Calculated properties

At the PET-OMAD-S (machine-learned potential) level, TiSe2 [Pbcn, no. 60] (-2.4% biaxial strain in the (001) plane) shows a lowest optical phonon frequency at Γ (imaginary shown as negative) of 67.69 cm⁻¹.
According to GW (G0W0 from r²SCAN), orthorhombic perovskite NbKO3 (+3.38% shear strain between [001] and [100]) has a calculated band gap of 3.6 eV.
At the BEEF-vdW level, HRhS2 [Pmn21, no. 31] (+1% biaxial strain in the (010) plane) shows a lowest optical phonon frequency at Γ (imaginary shown as negative) of 82.26 cm⁻¹.
According to M08-SO, MgZn3O4 [Amm2] has a calculated lowest direct bandgap of 5.612 eV. In experiments on Mg0.25Zn0.75O (alloy, wurtzite, P63mc), the band gap is 3.8 eV (film, 300 K, optical absorption).
According to r²SCAN+rVV10+SOC, KHF2 [R-3m, no. 166] has an E_form of -2.4 eV/atom. Experimentally, KHF2 (I4/mcm) has a formation enthalpy of -927.8 kJ/mol (298.15 K, evaluated thermochemical table).
At the HSE06 hybrid DFT level, L21 AlCo2Ta (-2.25% uniaxial strain along [110], other dimensions held) shows a lowest optical phonon frequency at Γ (imaginary shown as negative) of 199.6 cm⁻¹.
According to rev-vdW-DF2, Ga2AgZr [P4/mmm, no. 123] has a near-Fermi-level density of states (DOS, window half-width ≈ 0.2 eV) of 0.366 states/eV per atom and a Fermi velocity averaged over the Fermi surface of 6.192 10⁵ m/s.
According to PBEsol+D3(BJ), ordered Zn0.5Cd0.5Sb2 [Pc, no. 7] (remark: doubtful: it includes the strain energy of another functional's geometry) has an E_form of 0.2 eV/atom.